Formula & Space group & System & Method & Remark & Highest Γ-point phonon frequency [cm-1] & experiment \\
\hline
TiWVC₃ & P3m1 & -1% biaxial strain parallel to (101̄0) & DFT (PBEsol) & without LO-TO splitting & 700 & - \\
Si3Se4 & Pbam & +1.6% uniaxial strain along [010] & DFT (r2SCAN) & without LO-TO splitting & 385 & - \\
LiBC4N4 & P-43m & - & r²SCAN+D3(BJ)-ATM & without LO-TO splitting & 2339 & - \\
TiS2 & P63mc & +2.4% biaxial strain in the (0001) plane & DFT-LDA & without LO-TO splitting & 382 & - \\
NiAl₅ & C2/m & - & DFT (PBEsol) & without LO-TO splitting & 396 & - \\
Sn₂GeSi & P4̄m2 & - & GFN1-xTB (tight binding) & without LO-TO splitting & 340 & - \\
In₅As₄Sb & I4̄m2 & - & PET-MAD-S 1.6 (machine-learned potential) & without LO-TO splitting & 223 & - \\
Au2SiSe3 & Cmc21 & on the lattice of Au2SiS3 & HSE06+D3 & without LO-TO splitting & 469 & - \\
2H-WSe2 & P63/mmc & +1.5% biaxial strain in the (0001) plane & r²SCAN+rVV10 & without LO-TO splitting & 305 & unstrained WSe2 (P63/mmc): highest zone-centre phonon = 310 cm⁻¹ (resonant Raman scattering) \\
Sc₂B₃N₅ & I4̄m2 & P = 2 GPa & DFT (r2SCAN) & without LO-TO splitting & 1055 & - \\
SrCoO6Br & P312 & -0.5% uniaxial strain along [0001] & DFT (PBEsol) & without LO-TO splitting & 696 & - \\
Cu2SnGeO6 & Pmm2 & - & rVV10 & not the ground state; without LO-TO splitting & 702 & - \\
AuCu2Sn & P3m1 & - & DFT (PBEsol) & without LO-TO splitting & 223 & - \\
Cu3Au-type MnNi₃ & - & ε = +2% along [001], all other strain components zero & DFT (r2SCAN) & without LO-TO splitting & 289 & - \\
TaNbAl₆ & P4/mmm & using the TaNbW₆ cell parameters & DFT (r2SCAN) & without LO-TO splitting & 290 & - \\
ZrAg₅O₃ & P31m & - & PET-OMat-S (machine-learned potential) & without LO-TO splitting & 648 & - \\
In₄Sb₃Bi & P4̄3m & +4.5% biaxial strain parallel to (001) & DFT (r2SCAN) & without LO-TO splitting & 159 & - \\
Cu2CdGeSe3Te & Cm & - & DFT (r2SCAN) & without LO-TO splitting & 254 & - \\
In₂Al₃P₅ & I4̄m2 & - & vdW-DF3-opt2 & without LO-TO splitting & 439 & - \\
YPd2Al3 & P6/mmm & +3% biaxial strain in the (10-10) plane, other dimensions held & DFT (r2SCAN) & without LO-TO splitting & 421 & - \\
V₅Ge & Cmmm & P = 5 GPa & DFT (PBEsol) & without LO-TO splitting & 343 & - \\
GaAl₂P₃ & Immm & using the GaAl₂As₃ cell parameters & DFT-LDA & without LO-TO splitting & 224 & - \\
Ni2Ga & I4/mcm & at 8 GPa & hybrid DFT (HSE06) & without LO-TO splitting & 371 & - \\
YCuMo₂O₈ & P1̄ & - & DFT (r2SCAN) & without LO-TO splitting & 883 & - \\